We ran hybrid DFT (HSE06) on As₂CdHgP₂ [C222₁, #20] and found that its calculated direct band gap is 0.83 eV. When KN₁₂Si₆TaW₂ [P6̄2m, #189] is calculated with DFT (r2SCAN), the formation energy per atom is -1.17 eV/atom. When GeOsS [Pmn2₁, #31] is calculated with r²SCAN+rVV10, the D_calc is 10.26 g/cc, the energy above the lowest-energy combination of other phases is -25 meV atom⁻¹ and the E_coh per atom is 5.57 eV/atom. When Ge₇Mn₆O₃₀Ti₅ [P1̄, #2] is calculated with r²SCAN+U (remark: the magnetic order is undecided), the largest local moment is 4.20 Bohr magnetons, the magnetization is 0.00 T and the energy gain of the FM state over the most stable alternative spin configuration is -2 meV per magnetic atom. We ran Boltzmann equation in PET-MAD, on a structure that the potential relaxed and DFT didn't on yttrium pyrogermanate [Fd3̄m, #227] (temperature: 300) and found that its coherence fraction κC/κL at room temperature (MLIP, BTE) is 6.84 %, its relative contribution of four-phonon processes to the scattering of heat-carrying modes at room temperature, from the Boltzmann transport equation with a machine-learned potential is 5.1 %, its phonon mean free path at 50% cumulative lattice thermal conductivity at room temperature (BTE, machine-learning potential) is 56.0 nm, its BTE-calculated a-axis lattice thermal conductivity κL at room temperature using a machine learning potential (MLP) is 8.82 W/(m·K), its phononic thermal conductivity κph parallel to the crystallographic b axis at room temperature from the BTE with a machine learning potential (MLP) is 8.82 W/(m·K) and its phonon thermal conductivity along the c axis at room temperature from the BTE with an ML potential is 8.82 W/(m·K). When lutetium borate [Cmcm, #63] is calculated with PBE0, the magnetic moment per atom is 0.00 μB/atom. We ran r²SCAN+rVV10 on Sr3NiO4 [I4/mmm] and found that its compression modulus is 108 GPa. We ran DFT (r2SCAN) on beryllium silicate [Pc, #7] and found that its compression modulus is 144 GPa. In the lab, Be2SiO4 (phenakite, R-3) shows a bulk modulus of 201 GPa (single crystal, isothermal, single-crystal XRD compression). When the Cd₃HfNa₂O₆ (010) surface [Fddd, #70] is calculated with DFT (r2SCAN), the surface energy per unit area is 0.78 J/m2. We ran r²SCAN+rVV10 on the InPSi₂ (010) surface [Pca2₁, #29] and found that its valence band maximum below the vacuum level is 4.90 eV. When BaBeC₂N₄ [Pnma, #62] is calculated with HSE06, on the structure from r²SCAN+rVV10, of the electrons alone, at long wavelengths, the birefringence at the HSE06 level is 0.401 and the refractive index from the HSE06 hybrid functional is 1.823. When GdVO4 [I41/amd] is calculated with DFT (r2SCAN), the largest local moment is 6.88 Bohr magnetons, the magnetization is 0.00 T and the energy gain of the FM state over the most stable alternative spin configuration is -1 meV per magnetic atom. We ran hybrid DFT (HSE06) on Ag₃Ir₇S₁₂ [C2/m, #12] and found that its calculated direct band gap is 1.83 eV, its bandgap calculated with spin–orbit coupling (SOC) is 1.74 eV, its D_calc is 8.36 g/cc and its energy above the lowest-energy combination of other phases is 74 meV atom⁻¹. We ran Boltzmann equation in r²SCAN+rVV10 on Cs₂InSb₂ [Cmcm, #63] (temperature: 300) and found that its isotropically averaged lattice contribution to the thermal conductivity at room temperature (vdW-corrected r2SCAN) is 0.28 W/(m·K), its r2SCAN BTE phonon thermal conductivity κph in the direction of poorest heat conduction at room temperature is 0.15 W/(m·K), its κL,max/κL,min at room temperature (r2SCAN, BTE) is 2.64, its mean fractional phonon linewidth at room temperature from r²SCAN Boltzmann transport calculations is 4.88 % and its fractional contribution of intermode tunnelling to κph at room temperature from the phonon Boltzmann equation in r2SCAN is 30.67 %. When Hf₃LiN₄ [Pm3̄m, #221] is calculated with r²SCAN, for the best-conducting or the mean polarisation, the photon energy at which the imaginary part of the interband dielectric function reaches 1 (highest-conductivity polarization or polarization average) is 2.62 eV and the lowest plasmon energy ħω_p (highest-conductivity or averaged polarization) is 1.86 eV. We ran hybrid DFT (HSE06) on HfS₄Se₂Zr [Pm, #6] (carriers: electrons) and found that its smallest vertical energy difference, up to 5 eV, between the electron band and the next band near the conduction band edge in HSE06 is 0.02 eV and its limited electron m*_DOS (HSE06) is 0.74 m0. We ran hybrid DFT (HSE06) on Ag2WO4 [Pnnm] and found that its calculated direct band gap is 3.33 eV, its bandgap calculated with spin–orbit coupling (SOC) is 3.31 eV, its D_calc is 7.68 g/cc and its energy above the lowest-energy combination of other phases is -3 meV atom⁻¹. Experiment gives Ag2WO4 (Fd-3m) a band gap of 3.21 eV (powder, diffuse reflectance). Experiment gives Ag2WO4 (high-temperature, Pnn2) a density of 7.88 g/cm³. Experiment gives Ag2WO4 (β) an optical gap of 2.93 eV (powder, UV-vis diffuse reflectance). We ran HSE06, without spin-orbit coupling on Al₅C₃N [P6₃/mmc, #194] and found that its calculated band gap energy Eg of the photodiode material is 2.31 eV. When PdPtSTe [P4₂2₁2, #94] is calculated with hybrid DFT (HSE06), the calculated bandgap energy is 0.65 eV. We ran DD-RSH-CAM with spin-orbit coupling on P₄Sn₃ [P4̄3m, #215] and found that its calculated DD-RSH-CAM minimum direct gap minus fundamental gap is 0.03 eV. We ran r²SCAN+rVV10 on the CuNiSc₂ (110) surface [Fm3̄m, #225] (spin-restricted) and found that its surface energy per unit area is 1.60 J/m2. We ran Boltzmann equation in r²SCAN on AgCu₂P₇Sn [P2₁/m, #11] (temperature: 300) and found that its lattice thermal conductivity (κxx + κyy + κzz)/3 at room temperature (r2SCAN, BTE) is 2.85 W/(m·K), its r2SCAN BTE phonon thermal conductivity κph in the direction of poorest heat conduction at room temperature is 2.51 W/(m·K), its κL,max/κL,min at room temperature (r2SCAN, BTE) is 1.39, its mean fractional phonon linewidth at room temperature from r²SCAN Boltzmann transport calculations is 1.36 % and its fractional contribution of intermode tunnelling to κph at room temperature from the phonon Boltzmann equation in r2SCAN is 5.15 %. When O₈SiSn₆ [F4̄3m, #216] is calculated with DFT (r2SCAN), the formation energy per atom is -1.67 eV/atom. When Ca₂Li₂N [R3̄m, #166] is calculated with r²SCAN+rVV10, the reflectance difference between polarizations at 1064 nm is 36 points. We ran DFT (r2SCAN) on AlGeH₄NO₄ [I4̄, #82] and found that its shear modulus is 30 GPa and its Young's modulus E is 78 GPa. We ran r²SCAN+rVV10 on C49 titanium disilicide [Cmcm, #63] and found that its magnetic moment per atom is 0.00 μB/atom. When PrFeN2 [Cmcm] is calculated with DFT (r2SCAN) (remark: 4f moments left out), the magnetic moment per atom is 0.00 μB/atom. We ran DFT (r2SCAN) on AgAuSe₃Si [Cc, #9] and found that its magnetic moment per atom is 0.00 μB/atom. We ran r²SCAN+rVV10 on MgZnS2 [P-4m2] (temperature: 300) and found that its κL along the highest-κ direction at room temperature (r2SCAN, BTE) is 19.21 W/(m·K), its isotope-pure κph at room temperature, averaged over directions (BTE, r2SCAN) is 18.87 W/(m·K), its fractional four-phonon contribution to the inverse lifetime of heat-carrying phonons at room temperature from Boltzmann transport theory at the r2SCAN level is 10.0 %, its phonon MFP at 50% of cumulative κL at room temperature from the Boltzmann transport equation with r2SCAN is 105.3 nm, its κL along a at room temperature (BTE, r2SCAN) is 19.21 W/(m·K) and its lattice thermal conductivity along the b axis at room temperature (BTE, r2SCAN) is 19.21 W/(m·K). We ran r²SCAN+rVV10 on IInMgTe [R3m, #160] and found that its magnetic moment per atom is 0.00 μB/atom. We ran DFT (r2SCAN) on the OsReRu (010) surface [P2₁/m, #11] and found that its workfunction is 4.99 eV. We ran DFT (r2SCAN) on F₂Na₂S₂Sn [R3̄m, #166] and found that its formation energy per atom is -1.80 eV/atom.